Computed values

According to r2SCAN+U, Nd2Mo2O7 in I41/a has an other spins edge below the valence band top of 2.08 eV and an other spins edge above the conduction band bottom of 1.33 eV.
According to r2SCAN+U+rVV10, CuMn3Cl8 in C2/m has a formation energy of -1.39 eV/atom.
At the r2SCAN+U level, FeCr(PO4)2 in P21/m shows a shear modulus of 61.4 GPa, a Young's modulus of 145 GPa, a Poisson ratio of 0.18, a density of 3.73 g/cm³, a hydrostatic bulk modulus of 75.6 GPa and a universal anisotropy index of 0.20.
According to DFT-r2SCAN, LaRuAs2 in I4/mmm has a width of hyperbolic range of 0.00 eV and a mean interband ε2 from 800 to 2500 nm of 28.
According to DFT-r2SCAN, Ti4CrRh3 in P4/mmm has a formation energy of -0.62 eV/atom.
At the DFT-r2SCAN level, Zr2AgZn16 in R3m shows a nearest neighbours (Zn–Zn) of 2.46 Å, a nearest neighbours (Ag–Zn) of 2.64 Å and a nearest neighbours (Zr–Zn) of 2.92 Å.
According to r2SCAN+rVV10, Sn2SbSe3 in Immm has a band centre from the Fermi level (filled shells, Sb 5p) of -4.00 eV, an electrons per atom (filled shells, Se 4p) of 4.4 and a band centre from the Fermi level (filled shells, Se 4p) of -4.06 eV.
At the DFT-r2SCAN level, Ta2Ru5GaB2 in P4/mbm shows a plasma frequency of 3.41 eV, a rms Fermi velocity of 4.00 ×10⁵ m/s, a resistivity times mean free path of 18.4 ×10⁻¹⁶ Ω m², a lowest plasma frequency of 1.80 eV, a highest plasma frequency of 5.34 eV and a resistivity times mean free path along best axis of 8.17 ×10⁻¹⁶ Ω m².
At the DFT-r2SCAN level, Co2CuAl3 in P4/mmm shows a resistivity times mean free path along worst axis of 18.4 ×10⁻¹⁶ Ω m².
According to DFT-r2SCAN, Hf3Zr3NiBi2 in P-62m has a formation energy of -0.42 eV/atom.
At the r2SCAN+rVV10 level, K2CeUS4 in P2/m shows a magnetic moment of 0.50 μB/atom.
According to r2SCAN+rVV10, silicon phosphide in R3m has a bulk modulus of 42 GPa.
At the DFT-r2SCAN level, Ti2Zn2Al in Cmmm shows a nearest neighbours (Zn–Zn) of 2.45 Å, a nearest neighbours (Zn–Al) of 2.59 Å and a nearest neighbours (Ti–Ti) of 2.73 Å.
In the lab, CoCr2O4 (Fd-3m) shows a band gap of 2.5 eV (single crystal, 10 K, optical conductivity onset from reflectivity). According to GW (G0W0 from r2SCAN), cochromite (cobalt chromite) has a calculated band gap of 2.69 eV.
According to r2SCAN+rVV10, BaCuCmSe3 in Cmcm has a hole mass (along a) of 0.58 m_e, a hole mass (along c) of 1.4 m_e and a hole mass (along b) of 1.5 m_e.
At the DFT-r2SCAN level, Ca2Ir5Si4 in Fmmm shows a reflectance (450 nm) of 46 %, a reflectance (550 nm) of 50 %, a reflectance (633 nm) of 56 % and a reflectance (650 nm) of 56 %.